Calculated properties

At the r²SCAN+rVV10 level, trigonal Mo2Se2Te4W in P3m1, No. 156 (+1% biaxial strain in the (0001) plane) shows a cell length a of 3.486 angstrom, a unit cell dimension c of 21.39 angstrom, a crystal density of 7.702 g/cm³, a mean NN distance of 2.665 angstrom, a d_min(Te–first shell) of 2.710 angstrom and a longest Te–X distance (X = first-shell neighbor) of 2.711 angstrom. According to r²SCAN, orthorhombic CGe3PbSi3 in Pmm2, No. 25 (+1.2% biaxial strain in the (100) plane) (remark: without LO-TO splitting) has an ω_max(Γ) of 726 cm^-1. At the r²SCAN level, monoclinic Br4HgIn2Pb in C2/m, No. 12 shows an average electron effective mass of 0.36 m_0. In experiments on AgIn2 (I4/mcm) at ambient pressure, the volume is 22.17 Å³/atom (diffraction). At the vdW-DF-cx level, phi-AgIn2 in I4/mcm, No. 140 (at 1 GPa) shows a volume of 21.7 Å^3/atom. At the r²SCAN level, tetragonal BaSrTe2 in P4/mmm, No. 123 shows a cell length a of 4.879 angstrom, a unit cell dimension c of 6.898 angstrom, a crystal density of 4.855 g/cm³, a mean NN distance of 3.449 angstrom and an avg. distance from Sr to its 6 NNs of 3.450 angstrom. At the rev-vdW-DF2 level, rhombohedral Fe2MnPt in R-3m, No. 166 (on the lattice of MnFe2Ni) (remark: doubtful) shows a magnetic moment per atom of 0.77 μ_B/atom. According to HSE06, orthorhombic CuPtSc in Cmcm, No. 63 has a theoretical band gap of 0.00 eV. At the PBEsol+D3(BJ) level, trigonal BGaP2 in P3m1, No. 156 (+3% biaxial strain in the (0001) plane, other dimensions held) shows a theoretical band gap of 0.25 eV. According to HSE06, Mn4Al4Si3Ge in I4mm has a theoretical band gap of 0.00 eV. According to r²SCAN, monoclinic cobalt diarsenide in P21/c, No. 14 (remark: without LO-TO splitting) has an ω_max(Γ) of 323 cm^-1. At the r²SCAN level, Au4Zn2Al in I4/mmm shows a volume of 17.1 Å^3/atom. According to PET-OMAD-S+D3(BJ) (machine-learned potential), PtS2 in P63mc (+1.6% biaxial strain in the (0001) plane) (remark: doubtful: it relaxed to a cell whose proportions differ from the given one's by over 8%) has an E_strain of 5.533 meV atom⁻¹ and a mean biaxial stress (tension positive) of 3.175 GPa. According to PBEsol, trigonal Ba3Se2Te in P-3m1, No. 164 has a Debye temperature from elastic constants of 199.2 K. According to PET-OMat-S (machine-learned potential), diamond cubic tin (-0.5% biaxial strain in the (110) plane) has an E_strain of 0.386 meV atom⁻¹ and a mean biaxial stress (tension positive) of -0.348 GPa. At the PBEsol level, rhombohedral Mo2V3 in R-3m, No. 166 (-0.75% uniaxial strain along [0001]) shows a mean density of states in a window of roughly ±0.2 eV centred on EF of 0.892 states/eV per atom, an E_strain of 0.431 meV atom⁻¹ and a uniaxial stress (+ tensile, − compressive) of -0.910 GPa. At the PBEsol level, orthorhombic AlTi3Zn2 in Cmmm, No. 65 shows a volume of 15.1 Å^3/atom.